DFT results

Compound  Symmetry  Case  Method  Remark  Cell volume per atom [A^3/atom]  experiment
LaFe₂P₂  I4/mmm  pressurized to 2.5 GPa  GGA-PBEsol  -  15.0  -
Au3Ag5  Pm  -2% uniaxial strain along [100]  GGA-PBEsol  -  16.7  -
Re2AgGa  P4/mmm  -  GGA-PBE  -  15.3  -
ordered Sn₀.₅Si₀.₅O₂  P2₁  -  MACE-MPA-0+D3(BJ) (machine-learned potential)  -  17.8  -
ZrTiO4  I-4m2  +2% biaxial strain in the (001) plane  GGA-PBE  -  13.4  -
BiSb  R3m  -  PET-OMat-S (machine-learned potential)  -  34.3  -
TaWSi₂C₄  P3m1  -  PET-OMat-S (machine-learned potential)  -  12.1  -
TiW  P4/mmm  -  r²SCAN  doubtful  16.3  -
A-type Lu₂O₃  P3̄m1  -  PET-OMat-S+D3(BJ) (machine-learned potential)  -  12.4  Lu2O3 (I213): volume 13.94 Å³/atom (diffraction)
Fe3Co3Pb2C2  Pmmm  -  PET-OMat-S (machine-learned potential)  -  11.9  -
ScInN2  R-3m  -1% biaxial strain in the (0001) plane  MACE-MPA-0 (machine-learned potential)  -  12.1  -
Pt₃TeSe₅  P3m1  +1.5% biaxial strain parallel to (0001)  PBE+D3(BJ)  -  20.6  -
CsCl-type CuZr  -  -  GGA-PBE  -  17.5  -
B20 NiSi  -  -  SevenNet-l3i5 (machine-learned potential)  -  11.5  NiSi (Pnma): volume 12.09 Å³/atom (diffraction)
hexagonal CdSe  -  -1.5% [0001] uniaxial strain  PBE+D3  -  28.5  unstrained CdSe (P63mc): volume 28.05 Å³/atom (diffraction)
BaS  P6₃/mmc  starting prototype: NiAs  vdW-DF-cx  -  32.6  BaS (Fm-3m): volume 32.58 Å³/atom (diffraction)
ordered Ge₀.₅Sn₂.₅N₄  Pm  +2% biaxial strain parallel to (001)  MACE-MPA-0 (machine-learned potential)  -  16.6  -
TaNb₂WRu₂  P4mm  -0.75% biaxial strain parallel to (110)  r²SCAN  -  16.0  -
Tl3AsSe2S  Cm  -  LDA  -  26.1  -
Ti₃W₄  Fmmm  -  GGA-PBE  -  16.4  -
Ga3Al2N5  I-4m2  -  PET-OMAD-S (machine-learned potential)  -  11.0  -
cubic SrHfO₃  Pm3̄m  -  GGA-PBE  -  14.2  -
wurtzite GaN  -  -  r2SCAN+rVV10  -  11.4  volume 11.52 Å³/atom (diffraction)
Ba₁₀InAl₁₀Sb  Pmm2  -  MACE-MPA-0 (machine-learned potential)  -  32.6  -
rutile-type MnF₂  -  -  GGA-PBE  not the ground state  13.8  volume 13.10 Å³/atom (diffraction)
fcc Ni  -  -  r²SCAN  -  10.5  volume 10.94 Å³/atom (293 K, diffraction)
ordered PbHf₀.₅Ti₀.₅O₃  P4mm  -  r²SCAN  -  13.5  -
Ga3AlAs2Sb2  Pmm2  -  GGA-PBEsol  -  25.7  -
InAl₂As₃  P3m1  -1% biaxial strain parallel to (0001)  revPBE+D3(BJ)  -  24.2  -
ZrGeO₄  I4̄m2  +3% biaxial strain parallel to (110)  LDA  -  12.5  unstrained ZrGeO4 (I41/a): volume 10.41 Å³/atom (diffraction)
MgSnO₂  P4mm  -  optB88-vdW  -  18.2  -
NiAu2O4  I41/a  +1% biaxial strain in the (001) plane  GGA-PBE  -  12.4  -